Compound & Symmetry & Case & Method & Remark & Result & experiment \\
\hline
C16 NiZr$_2$ & - & biaxially strained by +3% in the (001) plane & DFT (PBEsol) & - & density of states within about 0.2 eV of the Fermi energy 1.212 states/eV per atom & - \\
MoO$_2$PbS & P4/mmm, tetragonal & - & DFT (PBEsol) & - & formation energy from the elements -1.18 eV per atom & - \\
LiGaS2 & R3m & - & mBJ & - & harmonic average of the effective mass of holes over crystal directions 0.747 m₀ & - \\
CGe$_2$Pb & P3m1, trigonal & - & rev-vdW-DF2 & - & volume 19.4 Å3/atom & - \\
In2AlAs3 & P3m1 & - & DFT (r2SCAN) & - & Debye temperature (elastic) 285.9 K & - \\
Se (selenium) & P3$_1$21, trigonal & - & PBE+D3(BJ) & - & harmonic average of the effective mass of holes over crystal directions 0.234 m₀; Voigt–Reuss–Hill shear modulus 19.06 GPa; Young's modulus (Voigt–Reuss–Hill average) 46.57 GPa; second-order elastic constant C$_{11}$ 36.11 GPa; second-order elastic constant C$_{12}$ 9.58 GPa & hole mass 1.4 m_e (trigonal, density-of-states), shear modulus 6.46 GPa (gray), Young's modulus 23.4 GPa (trigonal, isotropic value calculated from elastic data), C11 19.8 GPa (at room temperature, on a single crystal), C12 7.1 GPa (hexagonal, single crystal, 300 K) \\
Br$_6$CsTiTl & P3m1, trigonal & - & hybrid DFT (HSE06) & - & theoretical energy band gap 2.68 eV & - \\
cubic perovskite lead metastannate & - & - & MACE-MPA-0 (machine-learned potential) & - & polycrystalline longitudinal elastic wave velocity v$_l$ 5.307 km s⁻¹; transverse acoustic velocity v$_T$ in polycrystalline form 2.931 km s⁻¹; Debye temperature (elastic) 403.6 K & - \\
double perovskite Ba$_2$CaMoO$_6$ & - & at a pressure of 3 GPa & PBE0@PBE & - & theoretical minimum direct band gap 4.774 eV & - \\
CuAuTe2 & R-3m & - & WC & - & formation energy from the elements 0.13 eV per atom & - \\
ordered Ga$_{0.125}$Al$_{0.875}$P & Pm, monoclinic & -2% uniaxial deformation along [010] & DFT (r2SCAN) & - & lattice constant a 6.371 angstrom; b lattice parameter 7.576 angstrom; c 6.733 angstrom; mass per unit volume 2.587 g/cm^3; average nearest-neighbour interatomic distance 2.354 angstrom; smallest first-neighbour distance of gallium 2.355 angstrom & - \\
bismuth-I & - & - & PBE+D3 & doubtful & density of states within about 0.4 eV of the Fermi energy 0.175 states/eV per atom & - \\
gamma-Si3N4 & Fd-3m & - & DFT (r2SCAN) & doubtful: it includes the strain energy of another functional's geometry & relative total energy (P63/m phase taken as zero) 169.4 meV/atom & - \\
SbSe$_5$Ta & I4mm, tetragonal & - & DFT (PBEsol) & - & formation energy from the elements 0.09 eV per atom & - \\
Fe3Co5 & Pmm2 & - & DFT (LDA) & doubtful: it includes the strain energy of another functional's geometry & formation energy from the elements 0.12 eV per atom & - \\
NiAs-type nickel bismuthide & - & - & SevenNet-l3i5 (machine-learned potential) & - & formation energy from the elements -0.03 eV per atom & formation enthalpy -1.85 kcal/mol (298 K) \\
InLuN$_2$ & P3m1, trigonal & - & PET-OMAD-S (machine-learned potential) & - & wavenumber of the lowest-lying optical phonon at the Brillouin zone centre (negative if imaginary) 85.77 1/cm & - \\
Ge$_2$PdRu & Pmn2$_1$, orthorhombic & - & PET-OMat-S (machine-learned potential) & - & formation energy from the elements -0.35 eV per atom & - \\
HfMnO$_6$Sr$_2$ & P4/mmm, tetragonal & at a pressure of 5 GPa & DFT (PBEsol) & not the ground state & volumetric strain -2.650 % & - \\
K2SnGeCl6 & P4/mmm & at 4 GPa & PET-OMAD-S (machine-learned potential) & - & volume 26.8 Å3/atom & - \\
Zn5S3Se2 & R3m & - & rSCAN & - & theoretical minimum direct band gap 2.157 eV & - \\
O$_5$TaV & I4mm, tetragonal & - & hybrid DFT (HSE06) & - & theoretical energy band gap 1.35 eV & - \\
HfTiO4 & C2 & - & DFT (PBEsol) & - & volume 12.6 Å3/atom & - \\
BaO$_6$SrTiZr & Pmmm, orthorhombic & -1.6% uniaxial deformation along [010] & rigid-ion Morse (force field) & - & strain energy 2.843 meV/atom; uniaxial stress (tension positive) -4.253 GPa & - \\
KLaO$_6$Sn$_2$ & P4/mmm, tetragonal & -1.5% uniaxial deformation along [001] & DFT (PBEsol) & - & average lateral strain 0.380 % & - \\
Mo$_2$Nb$_3$W$_2$ & Fmm2, orthorhombic & - & DFT (PBEsol) & - & density of states within about 0.2 eV of the Fermi energy 0.648 states/eV per atom & - \\
MoNbSi$_4$ & Cmme, orthorhombic & - & optB88-vdW & - & density of states within about 0.4 eV of the Fermi energy 0.295 states/eV per atom & - \\
In$_{2}$AlGaO$_{6}$ & No. 146 & - & PBE0@PBE & - & theoretical energy band gap 4.22 eV & - \\
ordered Ge$_{1.5}$Si$_{1.5}$N$_4$ & Pm, monoclinic & +1% uniaxial deformation along [100] & DFT (PBE) & - & maximum distance from Si to its first-shell neighbors 1.796 angstrom; average lateral strain -0.274 % & - \\
InO$_3$Sc & R32, rhombohedral & - & DFT (PBEsol) & - & volume 12.2 Å3/atom & - \\
CrMo$_3$N$_4$ & P$\bar{6}$m2, hexagonal & - & r²SCAN+SOC & - & volume 9.5 Å3/atom & - \\
CuH$_2$NaS$_2$ & C2, monoclinic & - & DFT (PBE) & - & electron band mass 0.56 m₀ & - \\